Formula	Symmetry	System	measured	Method	Remark	Cell volume per atom [Å³ per atom]
Pt3RhCu2Al6	I4mm	-2% biaxial strain in the (001) plane	-	HSE06	-	13.6
Sn₅S₂Se₃	I4/mmm, tetragonal	-	-	PET-MAD-S 1.6 (machine-learned potential)	-	26.4
Mg₆AuGa	I4/mmm, tetragonal	-	-	r2SCAN	-	20.0
Sc₂NiP	Amm2, orthorhombic	-	-	HSE06	-	16.7
Rh₅Cu	P4/mmm, tetragonal	at 4 GPa	-	SG4	-	13.0
SrPd₂Pt₂Ag	Imm2, orthorhombic	-	-	HSE06	-	18.5
AgAuAl₂O₄	P6̄m2, hexagonal	(1,1) superlattice	-	PET-OMat-S (machine-learned potential)	-	11.4
CrSi₂	I4/mmm, tetragonal	-	CrSi2 (P6422): volume 12.02 Å³/atom (diffraction)	PBEsol	-	11.6
V₄WRu	Cmmm, orthorhombic	-3% isotropic strain within the (001) plane	-	HSEsol	-	12.7
NbVW	Imma	-	-	PET-MAD-S 1.6 (machine-learned potential)	-	16.3
BaMnRhP₂	I4̄m2, tetragonal	-	-	PBEsol	-	18.5
Rb₂MnGeS₄	I4̄2m, tetragonal	-	-	Hartree-Fock	-	29.9
rhombohedral As₂Te₃	-	+0.8% isotropic strain within the (0001) plane	unstrained As2Te3 (C2/m): volume 28.45 Å³/atom (diffraction)	PET-OMAD-S+D3(BJ) (machine-learned potential)	-	25.6
BaCo2B2	I4/mmm	-	-	PBEsol	-	14.5
In₂Ga₃P₂Sb₃	R3m, rhombohedral	-	-	PBEsol	-	27.3
Al₃P₂As	I4̄m2, tetragonal	-	-	GFN1-xTB (tight binding)	-	21.5
Cd₄Zn₃S₅Te₂	R3m, rhombohedral	-1% isotropic strain within the (0001) plane	-	Stillinger-Weber (force field)	-	24.5
FrCs₄HBr₄	I4/m, tetragonal	-	-	PET-MAD-S 1.6 (machine-learned potential)	-	46.8
Pb₂CdSe₂Te	P3m1, trigonal	-	-	PBEsol	-	27.8
HfTiMnRu	P4mm, tetragonal	-	-	r2SCAN+rVV10	-	15.0
MnFe₂Pt₃	P2/m, monoclinic	-	-	r2SCAN	not the ground state	14.3
Nb2Ti3Mn	R-3m	-	-	PBEsol	-	15.7
AlBAsSb	Pmm2	+0.5% biaxial strain in the (001) plane	-	r2SCAN	-	21.0
GaAl2N3	P63mc	-0.5% biaxial strain in the (0001) plane	-	r2SCAN	-	10.7
TiAuAl	P6₃/mmc, hexagonal	-	-	r2SCAN	-	16.2
bixbyite In₂O₃	-	-1.5% isotropic strain within the (111) plane	unstrained In2O3 (Ia-3): volume 12.94 Å³/atom (diffraction)	r2SCAN	-	12.9
WZnAl₂	Fmmm, orthorhombic	-	-	optB88-vdW	-	15.0
Mg₂Cd₂Hg₂TeS₅	C2, monoclinic	-	-	MACE-MPA-0 (machine-learned potential)	-	27.3
ScAu₂Sn	P4/mmm, tetragonal	-	-	LDA	-	18.4
rock-salt NbC	Fm-3m	-1% biaxial strain in the (110) plane	unstrained NbC (Fm-3m): volume 11.16 Å³/atom (diffraction)	HSE06	-	10.9
RuNiAgAl₂	I4mm, tetragonal	+0.75% isotropic strain within the (001) plane	-	optB86b-vdW	-	13.8
HfZrS₂Se₂	Cm, monoclinic	uniaxial strain ∥ [010]: +2%	-	PET-MAD-S 1.6+D3(BJ) (machine-learned potential)	-	24.2